[PET-OMat (a learned potential that was trained on PBE), at its own relaxed structure and not DFT's] A15 triniobium aluminide: formation energy = -0.18 eV atom⁻¹ [expt.: formation enthalpy -77 kJ/mol (powder, 298 K, Knudsen effusion vapour pressure)]
[HSE06] Bi2I4O13 in #19: calculated min. direct gap = 4.66 eV
[r2SCAN+D3] zinc-blende aluminum antimonide: calculated Eg = 1.48 eV [expt.: band gap 1.58 eV (sphalerite, 300 K, indirect)]
[r2SCAN0] B2 HfCo in #221: V/N = 16.5 Å³ per atom [expt.: volume 15.84 Å³/atom (diffraction)]
[r²SCAN] Co4Nb2O9 in P-3c1: binding energy per atom relative to free atoms = 5.78 eV atom⁻¹
[B3LYP] bismuth thiophosphate (BiPS4) in #73, using the r2SCAN-rVV10 relaxed structure: calculated min. direct gap = 2.69 eV
[r2SCAN+D3] manganese(II,III) oxide (Mn3O4) in #141 (remark: D3 may have made this false): spin moment at the Mn site = 3.90 μB [expt.: ordered moment 3.05 μB (hausmannite, for Mn, 29 K, octahedral B site)]
[PBE+D3] tetragonal Heusler Rh2FeSn: spin moment at the Rh site = 0.39 μB, spin moment at the Fe site = 3.11 μB
[MS2] Na2ZnSn2S6 in Fdd2: V/N = 25.7 Å³ per atom [expt.: volume 25.28 Å³/atom (293 K, diffraction)]
[optB88-vdW] orthorhombic osmium diboride: G_iso = 163 GPa, Young's modulus of a randomly oriented polycrystal = 414 GPa, aggregate Poisson's ratio = 0.272, stiffness matrix element C11 = 526 GPa, stiffness matrix element C12 = 168 GPa, stiffness matrix element C13 = 123 GPa [expt.: Young's modulus 410 GPa]
[LAK] LuCo3B2 in #191: V/N = 11.0 Å³ per atom [expt.: volume 10.77 Å³/atom (diffraction)]
[HSE06+D3] α-ThSi2-type lanthanum disilicide: V/N = 20.6 Å³ per atom